DFT results

GW (G₀W₀@HSE06) run on trigonal F6Li2Ti (space group P-31m) finished: calculated band gap = 9.6 eV
r2SCAN0 run on trigonal AlSSbSi (space group P3m1) finished: calculated band gap = 2.1 eV
DFT-HSE06 run on tetragonal InP (space group I4/m) finished: calculated band gap = 0.0 eV; vs experimental value: InP (phase not stated): band gap 1.42 eV (0 K, direct, at zone centre)
DFT-HSE06 run on rock-salt CaTe (space group Fm-3m) finished: calculated band gap = 2.3 eV; vs experimental value: optical gap 4.1 eV
DFT-HSE06 run on orthorhombic Hg3Se2Te (space group C222) finished: calculated band gap = 0.0 eV
DFT-HSE06 run on Cd2SeS (space group P3m1) finished: calculated band gap = 1.7 eV
r2SCAN+D3(BJ)-ATM run on orthorhombic CdFr2Te2 (space group Ibam) finished: calculated band gap = 2.1 eV
PBE0-1/3 run on CdHg2Zn3Se6 (space group Pmm2) finished: calculated band gap = 2.4 eV